DFT results

ThNi₂H₂ (P6/mmm) | LDA | enthalpy of formation: -0.52 eV per atom
InGa₅P₃As₃ (Pm), uniaxial [100] strain of -3% | HSE06@PBE | computed band gap: 1.54 eV
ZrN (P63/mmc), +1.6% biaxial strain in the (0001) plane | AM05 | computed band gap: 0.00 eV [experiment: unstrained ZrN (Fm-3m): band gap 0 eV (a metal, no gap)]
Ag2Cu2Al (R3m), +1.2% uniaxial strain along [0001] | BLYP | E(ε) − E(0): 0.650 meV per atom | uniaxial stress (tension positive): 1.179 GPa
stannic oxide (P6₂22) | GW (G₀W₀@PBEsol) | computed band gap: 3.72 eV [experiment: SnO2 (phase not stated): band gap 3.6 eV (macroscopic bulk)]
ordered Mg₀.₅Cd₀.₂₅Zn₀.₂₅O (P4/mmm), biaxial ε∥ = +2%, (110) plane | GGA-PBE | E(ε) − E(0): 8.181 meV per atom | avg. in-plane stress (+ = tension): 5.607 GPa
Ba₄CoMoO₈ (Cmmm) | PBE+U | magnetization M: 0.00 μB/atom
ordered PbS₀.₂₅Se₀.₂₅Te₀.₅ (C2/m) | LDA (remark: doubtful) | electron effective mass: 0.11 m_0